DFT results

| crystal | space group | case | method | remark | result | experiment |
|---|---|---|---|---|---|---|
| CaScCu2Ga2 | P-3m1, #164 | neutral gallium antisite on the scandium site (Ga(Sc)), 36-atom supercell | HISS | - | density of states within about 0.4 eV of the Fermi level 0.298 states/eV per atom | - |
| TiCrN2 | P-3m1 | Co substituting for Cr (site 2 of 2), 1 in 12 | GGA-PBEsol | not the ground state | density of states within about 0.4 eV of the Fermi level 0.618 states/eV per atom; spin polarisation near the Fermi level 34.77 %; net spin moment of the cell 27.1 μB; largest spin moment on one atom 2.130 μB | - |
| niobium gallium carbide | R-3m, #166 | neutral niobium monovacancy (V(Nb)), 28-atom supercell | r²SCAN | - | density of states within about 0.4 eV of the Fermi level 0.399 states/eV per atom | - |
| Ge3Te4 | R-3m, #166 | cobalt atom occupying a germanium lattice site (Co(Ge)) (site 1 of 2), sublattice concentration 1/12 | r2SCAN+rVV10 | - | density of states within about 0.4 eV of the Fermi level 0.425 states/eV per atom | - |
| MnPt2Ag | P2/m | - | r²SCAN | - | density of states within about 0.4 eV of the Fermi level 0.469 states/eV per atom; largest spin moment on one atom 4.082 μB | - |
| BaCuO2 | P4/mmm | - | HSE06 | - | density of states within about 0.4 eV of the Fermi level 0.146 states/eV per atom | - |
| TaCuGa2 | P4/mmm, #123 | mercury atom occupying a gallium lattice site (Hg(Ga)), sublattice concentration 1/16 | optPBE-vdW | - | density of states within about 0.4 eV of the Fermi level 0.247 states/eV per atom | - |
| YGaGe | P3m1, #156 | - | HSE06 | - | density of states within about 0.4 eV of the Fermi level 0.154 states/eV per atom | - |
| ZnV2O4 | I41/amd, #141 | - | LDA+U | - | density of states within about 0.4 eV of the Fermi level 0.413 states/eV per atom; largest spin moment on one atom 1.745 μB | ordered moment 0.65 μB (for V, 1.8 K, neutron powder diffraction) |
| LaPt4Zn | Cmmm | Cu substituting for Zn, 1 in 6 | vdW-DF3-opt2 | - | density of states within about 0.4 eV of the Fermi level 0.456 states/eV per atom | - |
| Ba6PN2 | P-1, #2 | - | GGA-PBEsol | doubtful: it relaxed to a cell whose proportions differ from the given one's by over 8% | density of states within about 0.4 eV of the Fermi level 0.645 states/eV per atom | - |
| SrAuBi | F-43m | - | HSE06 | - | density of states within about 0.4 eV of the Fermi level 0.077 states/eV per atom | - |
| Mg5Pd | P4/mmm, #123 | - | LDA | - | density of states within about 0.4 eV of the Fermi level 0.382 states/eV per atom | - |
| TaPtSe2Te2 | P-3m1, #164 | phosphorus atom occupying a selenium lattice site (P(Se)), sublattice concentration 1/8 | BEEF-vdW | - | density of states within about 0.4 eV of the Fermi level 0.417 states/eV per atom | - |
| TiCu2Ge | P4/mmm | Si substituting for Ge, 12.5% Si | r2SCAN+D3(BJ)-ATM+SOC | - | density of states within about 0.4 eV of the Fermi level 0.541 states/eV per atom | - |
| Au3Ag2Sn3 | P63/mcm, #193 | - | HSE06 | - | density of states within about 0.4 eV of the Fermi level 0.284 states/eV per atom | - |